First-principles data

compound	space group	method	volume [Å³/atom]	expt.
Ti4InSnC2	P-6m2, No. 187	r²SCAN	14.9	-
Ta2VTe4	C2/m, No. 12	r²SCAN	24.2	-
ordered Cs0.5Na0.5Au	Pnma, No. 62	r²SCAN	32.2	-
LiSiTe2	P-1	r2SCAN+rVV10	27.5	-
C14H10BrN3	Cc, No. 9	r2SCAN+rVV10	10.9	-
EuAgBi	P63/mmc, No. 194	r2SCAN+rVV10	27.8	volume = 27.94 Å³/atom (diffraction)
Nb4Al2C	Fd-3m, No. 227	r²SCAN	15.3	-
Ni2RhGa	P4/mmm, No. 123	r²SCAN	12.1	-